rhombohedral AgNbO3 (space group R-3c) by r²SCAN -> density 6.815 g/cm³, mean distance to the nearest neighbour 2.078 Å, lattice constant a 5.516 Å, lattice constant c 13.80 Å, mean distance from Nb to its 6 nearest neighbours 1.993 Å; vs lab value: AgNbO3 (perovskite type): density 6.782 g/cm³ (X-ray cell volume)
rhombohedral BrClLi2 (space group R-3m), (4+4) SL by PBE -> density 2.824 g/cm³, mean distance to the nearest neighbour 2.663 Å, lattice constant a 3.776 Å, lattice constant c 73.86 Å, mean distance from Cl to its 6 nearest neighbours 2.624 Å, mean distance from Br to its 6 nearest neighbours 2.714 Å
orthorhombic CMoNTi2W (space group Pmm2), (2+2) SL by r²SCAN -> density 8.848 g/cm³, mean distance to the nearest neighbour 2.043 Å, lattice constant a 4.187 Å, lattice constant b 4.277 Å, lattice constant c 8.417 Å, mean distance from Mo to its 3 nearest neighbours 2.095 Å
trigonal As2BaPt2Sr (space group P-3m1), (1+1) SL by LDA -> density 8.913 g/cm³, mean distance to the nearest neighbour 2.745 Å, lattice constant a 4.246 Å, lattice constant c 9.130 Å, mean distance from Sr to its 12 nearest neighbours 3.281 Å, mean distance from Ba to its 12 nearest neighbours 3.420 Å
C15 HfZn2 by PBE -> density 10.36 g/cm³, mean distance to the nearest neighbour 2.747 Å, lattice constant a 7.346 Å, mean distance from Hf to its 16 nearest neighbours 3.079 Å; vs lab value: a = 7.32 Å (diffraction)
monoclinic PdPtS2Te2 (space group Pm) by PBE+D3(BJ) -> density 8.625 g/cm³, mean distance to the nearest neighbour 2.529 Å, lattice constant a 4.711 Å, lattice constant b 3.824 Å, lattice constant c 6.634 Å, β of the conventional cell 90.54 °
triclinic GeNiRuSi (space group P1), (2+2) SL by PBE -> density 8.275 g/cm³, mean distance to the nearest neighbour 2.405 Å, lattice constant a 4.695 Å, lattice constant b 4.708 Å, lattice constant c 4.731 Å, mean distance from Ru to its 13 nearest neighbours 2.706 Å
Fe2Co2PdPtNi2 (space group R3m), 1 + 1 superlattice by PBE -> density 10.68 g/cm³, mean distance to the nearest neighbour 2.525 Å, lattice constant a 2.640 Å, lattice constant c 50.12 Å, mean distance from Pt to its 12 nearest neighbours 2.661 Å, mean distance from Pd to its 12 nearest neighbours 2.654 Å
chalcopyrite AgAlSe2 (space group I-42d) by PBE -> density 4.811 g/cm³, mean distance to the nearest neighbour 2.488 Å, lattice constant a 6.028 Å, lattice constant c 11.12 Å, mean distance from Ag to its 4 nearest neighbours 2.676 Å; vs lab value: density 5.07 g/cm³ (chalcopyrite, X-ray), a = 5.95, c = 10.71 Å (experiment)
tetragonal PbSSeSn (space group P4/mmm) by PBE -> density 6.622 g/cm³, mean distance to the nearest neighbour 3.011 Å, lattice constant a 4.258 Å, lattice constant c 6.044 Å, mean distance from S to its 6 nearest neighbours 3.014 Å
BaAl2Ga2 (space group I4/mmm), 1 + 1 superlattice by PBEsol -> density 4.890 g/cm³, mean distance to the nearest neighbour 2.825 Å, lattice constant a 4.574 Å, lattice constant c 10.74 Å, mean distance from Al to its 4 nearest neighbours 2.656 Å, mean distance from Ga to its 4 nearest neighbours 2.656 Å
trigonal MoN2W (space group P3m1), (4+4) SL by PBEsol -> density 12.91 g/cm³, mean distance to the nearest neighbour 2.147 Å, lattice constant a 2.833 Å, lattice constant c 22.78 Å, mean distance from Mo to its 6 nearest neighbours 2.166 Å, mean distance from W to its 6 nearest neighbours 2.172 Å
orthorhombic La6LuSc (space group Pmm2), (2+2) SL by r²SCAN -> density 6.248 g/cm³, mean distance to the nearest neighbour 3.536 Å, lattice constant a 3.740 Å, lattice constant b 11.81 Å, lattice constant c 12.68 Å, mean distance from Sc to its 12 nearest neighbours 3.631 Å
monoclinic S2Se2SnZr (space group Pm), (1+1) SL by PBE+D3(BJ) -> density 4.973 g/cm³, mean distance to the nearest neighbour 2.585 Å, lattice constant a 5.940 Å, lattice constant b 3.700 Å, lattice constant c 6.565 Å, β of the conventional cell 91.41 °
Pb4TeSSe2 (space group P21/m), 2 + 2 superlattice by PBEsol -> density 8.228 g/cm³, mean distance to the nearest neighbour 3.014 Å, lattice constant a 8.665 Å, lattice constant b 4.330 Å, lattice constant c 12.33 Å, β of the conventional cell 90.03 °
monoclinic CN2NbTaTi (space group Pm), (1+1) SL by r²SCAN -> density 8.853 g/cm³, mean distance to the nearest neighbour 2.095 Å, lattice constant a 5.113 Å, lattice constant b 2.890 Å, lattice constant c 5.254 Å, β of the conventional cell 119.1 °
trigonal GaN3Sc2 (space group P-3m1) by PBE -> density 5.126 g/cm³, mean distance to the nearest neighbour 2.206 Å, lattice constant a 3.156 Å, lattice constant c 7.574 Å, mean distance from Ga to its 6 nearest neighbours 2.180 Å
rhombohedral Mg2O2SSe (space group R3m), (2+2) SL by PBEsol -> density 3.475 g/cm³, mean distance to the nearest neighbour 1.962 Å, lattice constant a 3.358 Å, lattice constant c 56.28 Å, mean distance from S to its nearest neighbour 1.711 Å, mean distance from Se to its nearest neighbour 2.302 Å
orthorhombic Br2ClCsSn (space group Pmmm) by PBEsol -> density 4.182 g/cm³, mean distance to the nearest neighbour 3.048 Å, lattice constant a 4.258 Å, lattice constant b 5.438 Å, lattice constant c 7.664 Å, mean distance from Br to its 2 nearest neighbours 2.985 Å
ZrSe2 (space group P-3m1) by PBE+D3(BJ) -> density 5.708 g/cm³, mean distance to the nearest neighbour 2.681 Å, lattice constant a 3.730 Å, lattice constant c 6.017 Å, mean distance from Zr to its 6 nearest neighbours 2.681 Å; vs lab value: density 5.47 g/cm³, a = 3.77 Å (CdI2 type)
orthorhombic Cd4PdPtZn2 (space group Pmm2), (2+2) SL by PBE -> density 10.23 g/cm³, mean distance to the nearest neighbour 2.820 Å, lattice constant a 3.027 Å, lattice constant b 4.638 Å, lattice constant c 20.39 Å, mean distance from Pt to its 12 nearest neighbours 2.927 Å
trigonal S2Se2SnV (space group P-3m1), (4+4) SL by PBE+D3(BJ) -> density 5.186 g/cm³, mean distance to the nearest neighbour 2.534 Å, lattice constant a 3.564 Å, lattice constant c 22.81 Å, mean distance from S to its 3 nearest neighbours 2.492 Å, mean distance from Se to its 3 nearest neighbours 2.594 Å
In2AlGaP2As2 (space group Pm), 3 + 3 superlattice by PBE -> density 4.468 g/cm³, mean distance to the nearest neighbour 2.468 Å, lattice constant a 7.157 Å, lattice constant b 12.40 Å, lattice constant c 7.165 Å, β of the conventional cell 109.3 °
monoclinic AlGa2InO6 (space group Cm), (1+1) SL by PBEsol -> density 5.594 g/cm³, mean distance to the nearest neighbour 1.859 Å, lattice constant a 12.52 Å, lattice constant b 3.115 Å, lattice constant c 5.882 Å, β of the conventional cell 102.6 °